Calculated properties

compound & space group & case & method & remark & electron affinity [eV] & lab value \\
\hline
Li3SbO4 & I4/mmm & (100) surface, 6.2 Å film & DFT-LDA & - & 4.63 & - \\
SnPtS4 & P2/m & 2D sheet, 2-layer stack & HSE & - & 4.61 & - \\
rocksalt ZnO & Fm-3m & (001)-oriented surface, 14.9 Å thick & vdW-DF-cx & - & 3.90 & ZnO (wurtzite, P63mc): electron affinity 4.35 eV \\
TlSe-type TlInTe2 & - & (101)-oriented surface, 10.7 Å thick & DFT-LDA & - & 4.38 & - \\
ordered Si0.5Ge0.5 & P3m1 & (11-20)-oriented surface, H-capped slab of thickness 7.9 Å & r²SCAN & - & 3.24 & - \\
rocksalt KI & - & (001)-oriented surface, 14.0 Å thick & SCAN & - & 1.27 & KI (Fm-3m): electron affinity 1.2 eV \\
BiS2 & C2/m & (001)-oriented surface, 22.0 Å thick & GGA-PBEsol & - & 3.91 & - \\
TiSnO4 & I-4m2 & (100)-oriented surface, 5.8 Å thick & PBEsol+U & - & 4.25 & - \\
Hf4S3TeSe4 & - & 2D sheet & GGA-PBEsol & - & 5.07 & - \\
HfZr2S6 & C2/m & 2D sheet, number of layers: 1 & HSE06@PBE & - & 4.84 & - \\
CdHgZn2S4 & P3m1 & (11-20) surface, 5.9 Å film & GGA-PBEsol & - & 4.02 & - \\
Ga4AlPAs4 & Imm2 & (100)-oriented surface, 6.0 Å thick & HSE06@PBE & - & 4.64 & - \\
delafossite LaCuO2 & - & (11-20)-oriented surface, 7.7 Å thick & r²SCAN & - & 1.35 & - \\
InGaAlAs3 & - & (11-20)-cut slab, roughly 8 angstroms thick, using the ordered phase's crystallographic axes, outermost arsenic atoms replaced by phosphorus & GGA-PBE & - & 3.91 & - \\
ordered InSe0.75S0.25 & Cm & 2D sheet, 2-layer stack & HSE06@PBE & doubtful & 4.44 & - \\
ZrO2 & - & (010)-cut slab, approximately 8 Å thick, with Sn on the outermost Zr sites & TPSS & - & 4.03 & - \\
AlBN2 & - & sheet & GGA-PBE & - & 1.96 & - \\
SnPtSe4 & C2/m & 2D sheet, 2-layer stack & vdW-DF & - & 5.12 & - \\
InAlS3 & Cm & 2D sheet, 3-layer stack & HSE & doubtful & 5.21 & - \\
zinc-blende ScN & F-43m & (110) surface, 5.1 Å film & r2SCAN+rVV10 & - & 2.20 & - \\
In6Se5S & Cm & 2D sheet, number of layers: 1 & rev-vdW-DF2 & doubtful & 4.73 & - \\
Be2YN2Br & P-6m2 & (11-20)-oriented surface, 9.4 Å thick & r²SCAN & doubtful: the cells may differ in a second way, such as a distortion that only some of them made, so their differences needn't come from the stated change & 2.36 & - \\
Sb2Te3 & R-3m & sheet, 1 layer & PBE+D3 & - & 4.21 & - \\
B2AsSb & P3m1 & (11-20)-oriented surface, 7.1 Å thick & LAK & - & 4.13 & - \\
CdHgZnTe3 & Imm2 & (010)-oriented surface, 4.6 Å thick & GGA-PBE & - & 3.68 & - \\
PtPdSe2S2 & P21/c & (001)-oriented surface, 11.3 Å thick & GGA-PBE & - & 4.56 & - \\
SnS & - & 2D sheet & GGA-PBE & - & 3.15 & - \\
ordered AlP0.8As0.2 & Imm2 & (100)-oriented surface, 3.9 Å thick & GGA-PBEsol & - & 3.83 & - \\
InSc2N3 & Immm & (010) surface, 6.8 Å film & DFT-LDA & - & 3.33 & - \\
zinc-blende GaP & F-43m & (110) surface, 9.6 Å film & GGA-PBEsol & - & 4.46 & electron affinity 3.74 eV ((110) face, photoemission ionisation energy less the band gap) \\
diamond (C) & - & (110)-oriented surface, H-capped slab of thickness 20.1 Å & HSE06@PBE & - & 0.83 & - \\
In2AlP2Sb & Imm2 & (100)-oriented surface, 6.3 Å thick & HSE06@PBE & - & 4.52 & - \\